Computed values

Task: estimate the SCAN+rVV10 result for CdSrSSe (No. 160).
Answer: atomic volume 24.8 Å³ per atom

Task: estimate the MACE-MPA-0 (machine-learned potential) result for CoCu5 (C2/m).
Answer: atomic volume 11.8 Å³ per atom

Q: What does rev-vdW-DF2 give for Nb2PtSe6 (No. 12)?
A: The atomic volume is 22.0 Å³ per atom.

Task: estimate the r2SCAN result for zinc blende BeSe (No. 216).
Answer: atomic volume 17.2 Å³ per atom

Task: estimate the MACE-MPA-0+D3(BJ) (machine-learned potential) result for CO2 phase III (P = 6 GPa).
Answer: atomic volume 11.5 Å³ per atom
Experimentally, CO2 (Pa-3) at ambient pressure has a volume of 14.82 Å³/atom (150 K, diffraction).

Task: estimate the SOGGA result for AlAuPd2 (No. 123).
Answer: atomic volume 14.7 Å³ per atom

Task: estimate the r2SCAN result for CaLaLiSSe2 (Cmcm).
Answer: atomic volume 24.8 Å³ per atom

Q: What does LDA give for Zn2Co5Fe (No. 139)?
A: The atomic volume is 10.7 Å³ per atom.

Q: What does HSE06 give for SrIn (P63/mmc)?
A: The atomic volume is 42.1 Å³ per atom.

Q: What does r2SCAN give for CoFeLa6C8 (No. 2)?
A: The atomic volume is 17.0 Å³ per atom.

Task: estimate the PBEsol result for Ba5SrTi4O14 (Amm2) (at 4.5 GPa).
Answer: atomic volume 13.4 Å³ per atom

Q: What does r²SCAN+D3(BJ) give for Lu2GeTe (No. 122)?
A: The atomic volume is 35.0 Å³ per atom.

Q: What does AM05 give for γ-SnCu3 (P = 4 GPa)?
A: The atomic volume is 13.5 Å³ per atom.
Experiment gives SnCu3 (Cmcm) at ambient pressure a volume of 14.29 Å³/atom (293 K, diffraction).

Task: estimate the EAM (force field) result for CoTa (No. 221) (remark: not the ground state).
Answer: atomic volume 14.1 Å³ per atom

Task: estimate the PBEsol result for Pb4SnSe3Te2 (R-3m).
Answer: atomic volume 29.9 Å³ per atom

Q: What does SG4 give for Sn6AgCu (No. 148)?
A: The atomic volume is 23.7 Å³ per atom.